First-principles data

| compound | space group | system | method | result | lab value |
|---|---|---|---|---|---|
| tetragonal Ba₂HfTe₄ | I4/mmm, tetragonal | (001) plane strained biaxially by +1.6% | GGA-PBEsol | elastic strain energy 4.862 meV per atom; mean in-plane normal stress in the tension-positive convention 1.310 GPa | - |
| Ga3YN4 | P-43m | - | GGA-PBEsol | calculated band gap Eg 1.36 eV | - |
| trirutile cobalt(II) tantalate | - | uniaxial strain ε = +0.75% along [100] | GGA-PBEsol | cell volume per atom 11.3 Å³/atom | unstrained CoTa2O6 (P42/mnm): volume 11.43 Å³/atom (diffraction) |
| L12 Fe₃Pd | Pm3̄m, cubic | at 3 GPa | EAM (force field) | cell volume per atom 12.4 Å³/atom | Fe3Pd (Pm-3m) at ambient pressure: volume 13.91 Å³/atom (diffraction) |